{"formula": "trigonal W2TiMoS8", "sg": "P3m1, #156", "case": "-0.8% equibiaxial strain in (0001)", "xc": "BEEF-vdW", "strain energy per atom [meV/atom]": 2.017, "mean in-plane normal stress in the tension-positive convention [GPa]": -1.924}
{"formula": "tetragonal NbNi8", "sg": "I4/mmm, #139", "case": "+1.5% equibiaxial strain in (100)", "xc": "PBEsol", "length of lattice vector c [Å]": 3.595, "mass density [g cm⁻³]": 9.248, "average nearest-neighbor distance ⟨dNN⟩ [Å]": 2.442, "min. Nb–1NN distance [Å]": 2.490, "maximum distance from Nb to its first-shell neighbors [Å]": 2.553, "relative change in the (100) interplanar spacing [%]": -1.104}
{"formula": "Cs3TaSe4", "sg": "I-42m", "xc": "HSE06", "calculated minimum vertical band gap [eV]": 3.145, "hole effective mass (harmonic mean over directions) [mₑ]": 2.207}
{"formula": "trigonal RuCoAg2Al6", "sg": "P3m1, #156", "case": "-1.2% equibiaxial strain in (10-10)", "xc": "LDA", "DOS within ~0.2 eV of EF [states/eV per atom]": 0.348}
{"formula": "trigonal NiCuAl4", "sg": "P3m1, #156", "case": "-3% equibiaxial strain in (10-10)", "xc": "TPSS", "calculated band-gap energy [eV]": 0.00}
{"formula": "monoclinic Hg3Sn3Se4Te2", "sg": "C2/m, #12", "xc": "SevenNet-0 (machine-learned potential)", "V/N [Å3/atom]": 27.8}
{"formula": "orthorhombic Al5PAs3Sb", "sg": "Imm2, #44", "case": "Imm2-ordered, unlike-pair fraction 20%", "xc": "PBEsol+D3(BJ)", "V/N [Å3/atom]": 22.9}
{"formula": "BaTa2S6", "sg": "C2/m", "xc": "PET-OMat-S (machine-learned potential)", "formation energy [eV per atom]": -1.13}
{"formula": "Hf2SSeTe2", "sg": "Pmm2", "case": "at 0.5 GPa", "xc": "PBEsol", "V/N [Å3/atom]": 27.1}
{"formula": "ferberite (FeWO4)", "sg": "P2/c", "xc": "PBEsol", "DOS within ~0.4 eV of EF [states/eV per atom]": 0.485, "spin polarization near the Fermi level [%]": -99.66, "maximum local spin moment [μ_B]": 3.542, "experiment": "ordered moment 4.75 μB (for Fe, 30 K, neutron powder diffraction)"}
{"formula": "trigonal Zr2TiSn2Se10", "sg": "P3m1, #156", "xc": "rev-vdW-DF2", "remark": "doubtful: the gap is so narrow that the bands may be crossed or inverted", "calculated minimum vertical band gap [eV]": 0.241}
{"formula": "InAl4P4N", "sg": "Imm2", "xc": "SevenNet-l3i5 (machine-learned potential)", "Debye temperature ΘD from the average sound velocity [K]": 444.8}
{"formula": "C4H10N2O2", "sg": "Pnma", "case": "+1.6% biaxial strain in the (100) plane, other dimensions held", "xc": "HSE06+D3", "calculated minimum vertical band gap [eV]": 6.120, "hole effective mass (harmonic mean over directions) [mₑ]": 3.583, "strain energy per atom [meV/atom]": 0.393, "mean in-plane normal stress in the tension-positive convention [GPa]": 0.835}
{"formula": "1T-vanadium diselenide", "xc": "rMGGAC", "magnetization M [μB per atom]": 0.36}
{"formula": "tetragonal HfCuSiAs", "sg": "P4/nmm, #129", "case": "+0.75% shear deformation between [001] and [100]", "xc": "HSE06", "DOS within ~0.2 eV of EF [states/eV per atom]": 0.102}
{"formula": "V7Ag", "sg": "Im-3m", "xc": "BEEF-vdW", "Hill-averaged Poisson ratio": 0.358, "aggregate compressional wave velocity VP [km/s]": 5.964, "transverse acoustic velocity vT in polycrystalline form [km/s]": 2.806, "Debye temperature ΘD from the average sound velocity [K]": 390.5}
{"formula": "orthorhombic Li2Ba2BiSb", "sg": "Imma, #74", "case": "ε_biax = +2% in the (001) plane, all other strains zero", "xc": "r2SCAN", "strain energy per atom [meV/atom]": 5.076, "mean in-plane normal stress in the tension-positive convention [GPa]": 1.381}
{"formula": "tetragonal ScTi4Ga5", "sg": "P4/mmm, #123", "xc": "PBEsol", "formation energy [eV per atom]": -0.53}
{"formula": "monoclinic FePt4Ni2Pd", "sg": "Pm, #6", "xc": "EAM (force field)", "shear modulus (VRH average) [GPa]": 62.85, "polycrystalline Young's modulus (Hill) [GPa]": 172.7, "Hill-averaged Poisson ratio": 0.374, "aggregate compressional wave velocity VP [km/s]": 4.347, "transverse acoustic velocity vT in polycrystalline form [km/s]": 1.953, "Debye temperature ΘD from the average sound velocity [K]": 276.4}
{"formula": "monoclinic Co5NiSi6", "sg": "C2/m, #12", "xc": "PBEsol", "DOS within ~0.4 eV of EF [states/eV per atom]": 0.673, "spin polarization near the Fermi level [%]": -14.47, "maximum local spin moment [μ_B]": 0.368}
{"formula": "cubic Hf3NbRh12", "sg": "Im-3m, #229", "xc": "SOGGA11", "DOS within ~0.4 eV of EF [states/eV per atom]": 0.844}
{"formula": "Mo2Co3Al", "sg": "P4/mmm", "xc": "PET-OMat-S (machine-learned potential)", "formation energy [eV per atom]": -0.18}
{"formula": "monoclinic KGdSeS", "sg": "P2/m, #10", "xc": "r2SCAN0", "maximum local spin moment [μ_B]": 7.045}
{"formula": "tetragonal Li2HgSiSe4", "sg": "I-42m, #121", "xc": "r2SCAN0", "calculated band-gap energy [eV]": 3.11}